[PBE+U] EuPdSn in Pnma: V/N = 24.7 Å³ per atom
[PET-OMAD-S+D3(BJ) (machine-learned potential)] Sb2S3 in Pnma: V/N = 21.8 Å³ per atom; vs measured: volume = 24.30 Å³/atom (diffraction)